Formula & Symmetry & System & Theory & Remark & Result & lab value \\
\hline
β-GaSe & P63/mmc & - & LDA & - & volume 24 Å3/atom & volume = 24.13 Å³/atom (diffraction) \\
Cs2BaMnBr6 & P-3m1 & - & PBEsol & - & volume 40 Å3/atom & - \\
chalcopyrite MgSiP$_2$ & - & +2% [110] uniaxial strain, lateral dimensions fixed & r²SCAN & without LO-TO splitting & highest-frequency Γ mode without LO–TO splitting 472 1/cm & - \\
HfSe3 & P21/m & +2.25% shear strain between [100] and [010] & HSE06+D3(BJ) & - & calculated E$_{gap}$ 0.5 eV & unstrained HfSe3 (ZrSe3 type, P21/m): optical gap = 1.02 eV (diffuse reflectance spectroscopy) \\
FeRh2Sn & I4/mmm & - & rev-vdW-DF2 & not the ground state & volume 15 Å3/atom & - \\
MgLaSn$_2$ & No. 123 & - & HSE06 & - & bulk modulus K 56 GPa & - \\
MgCu2SiS2Se2 & Fmm2 & - & SevenNet-0 (machine-learned potential) & - & volume 21 Å3/atom & - \\
SrYAu$_2$Cu$_2$ & No. 164 & - & r²SCAN & - & volume 22 Å3/atom & - \\